Simulation summary

PET-OMat-S (machine-learned potential) predicts that Cu3In5Sn3Sb (Amm2) has a bulk modulus B_0 of 47 GPa.
DFT (PBEsol) predicts that Y₂ScAlO₆ (P4/mmm, #123) (remark: doubtful) has a hole effective mass m_h* harmonically averaged over directions of 0.706 mₑ.
GFN1-xTB (tight binding) predicts that h-BN (P63/mmc) (-0.75% uniaxial strain along [1-100]) has an average electron effective mass of 0.71 mₑ.
DFT (PBEsol) gives YAlSe₃ (R-3c, #167) a ρ of 5.258 g/cm3, a nearest-neighbor distance averaged over all atoms of 2.572 angstrom, an a-axis lattice constant of 7.027 angstrom, a cell parameter along the c axis of 15.63 angstrom and a mean distance d_avg of the 3 nearest atoms from the Y site of 2.782 angstrom.
DFT (PBEsol) gives Ge₂SiC (P-4m2, #115) (biaxially strained by +2% in the (100) plane) a density of states N(E) averaged over approximately E_F ± 0.2 eV of 0.108 states/eV per atom, an E_strained − E_unstrained of 9.222 meV per atom and an average in-plane normal stress (+ tensile, − compressive) of 4.433 GPa.
DFT (PBE) predicts that LaFeCu₄Sn (Pnma, #62) has a ΔE_f of -0.2 eV atom⁻¹.
PBE+D3 predicts that cubic boron phosphide has a mean atomic volume of 12 A^3/atom. Experimentally, it has a volume of 11.77 Å³/atom (diffraction).
PBE+D3(BJ) predicts that InAlS3 (Cm) (-1% uniaxial strain along [010]) (remark: doubtful) has a hole effective mass m_h* harmonically averaged over directions of 0.638 mₑ.
revPBE gives Co₂NiAl (I4/mmm, #139) a net magnetic moment μ of 0.8 μB per atom.
DFT (PBE) predicts that MgCo₆Ge₆ (P6/mmm, #191) (remark: doubtful: it includes the strain energy of another functional's geometry) has a ΔE_f of -0.1 eV atom⁻¹.
DFT (PBEsol) predicts that rhombohedral Sb (R-3m) (at 2 GPa) has a melting temperature T_m of 744.6 K. In the lab, Sb (rhombohedral, R-3m) at ambient pressure shows a melting point of 904 K.
PBE0 predicts that titanium dioxide (TiO₂) (P3₁21, #152) (uniaxial [11-20] strain of +1%) has a calculated band gap E_g of 5.8 eV. When unstrained TiO2 (anatase, I41/amd) is measured, the band gap is 3.2 eV.
DFT (PBEsol) predicts that nickel (Ni) (P6₃/mmc, #194) has a density of states N(E) averaged over approximately E_F ± 0.2 eV of 1.759 states/eV per atom, a Fermi-surface average of v_F of 2.110 10⁵ m/s, a near-E_F spin polarization of -80.18 % and a highest spin moment of any atom of 0.634 μ_B. As measured, Ni (fcc, Fm-3m) has an ordered moment of 0.6 μB (for Ni, 0 K, neutron diffraction).
DFT (PBEsol) gives silicon diselenide (SiSe₂) (I-42d, #122) a calculated min. direct gap of 2.329 eV.
EAM (force field) predicts that CoCu (C2/m) has a minimum optical phonon frequency ω_min at the Γ point (imaginary modes negative) of 122.0 1/cm.
DFT (PBE) predicts that LuAl₃O₆ (R3, #146) has a calculated min. direct gap of 5.092 eV.
DFT (PBEsol) predicts that magnesium metagermanate (MgGeO₃) (Cm, #8) (uniaxial [100] strain of +1%) has an E_strained − E_unstrained of 0.269 meV per atom and a uniaxial stress σ (positive in tension) of 1.007 GPa.
DFT (PBE) predicts that LaLuAl₂O₆ (R32, #155) (remark: without LO-TO splitting) has a highest phonon wavenumber at q = 0 (without LO–TO splitting) of 726 1/cm.
DFT (PBEsol) predicts that HgZn₅SeTe₅ (P3m1, #156) has a minimum optical phonon frequency ω_min at the Γ point (imaginary modes negative) of 10.72 1/cm.
DFT (PBE) gives Li₄NbO₄ (I4/m, #87) a ΔE_f of -2.1 eV atom⁻¹.
DFT-LDA gives WMoSe4 (P-6m2) a hole effective mass m_h* harmonically averaged over directions of 0.892 mₑ.
DFT (PBE) gives Mg2CuZnO4 (R3m) a net magnetic moment μ of 0.1 μB per atom.
GFN1-xTB (tight binding) gives germanium (Ge) (Cmcm, #63) a bulk modulus B_0 of 61 GPa. Experiment gives Ge (Fd-3m) a bulk modulus of 76 GPa (isotropic aggregate from single-crystal elastic data).
DFT-LDA predicts that Zn₄TeSSe₂ (P3m1, #156) (biaxially strained by +1% in the (0001) plane) has an average electron effective mass of 0.11 mₑ.
SevenNet-0+D3(BJ) (machine-learned potential) predicts that In2AlGaP3As (Pmm2) (at 3 GPa) has a mean atomic volume of 22 A^3/atom.
r2SCAN meta-GGA gives a sheet of MoSSe (remark: doubtful) a work function of 5.2 eV.
rev-vdW-DF2 predicts that Ge₂BiSb₃Se₈ (R3m, #160) has a ρ of 6.103 g/cm3, a nearest-neighbor distance averaged over all atoms of 2.808 angstrom, an a-axis lattice constant of 4.043 angstrom, a cell parameter along the c axis of 77.92 angstrom and a d_avg (Se site to first-shell neighbours) of 2.921 angstrom.
DFT (PBE) predicts that a nanosheet of Pt₃S₃Te₂Se (biaxially strained in plane by +1%) (remark: doubtful) has an electron affinity (EA) of 3.9 eV.
DFT (PBEsol) gives Ti₈N₅ (P-4m2, #115) a mean atomic volume of 11 A^3/atom.
PBE0@PBE predicts that NaBiHf₂O₆ (P4/mmm, #123) (P = 20 GPa) has a calculated min. direct gap of 5.040 eV.
DFT (PBE) gives antifluorite sodium sulfide a minimum optical phonon frequency ω_min at the Γ point (imaginary modes negative) of 181.1 1/cm, an average high-frequency dielectric constant of 3.485, a n_avg (long-wavelength limit, mean over directions) of 1.867 and a refractive index difference n_e − n_o of 0.000.
DFT (PBEsol) predicts that Ba3ZrTi2O9 (Pmm2) (at 2.5 GPa) has a calculated band gap E_g of 2.2 eV.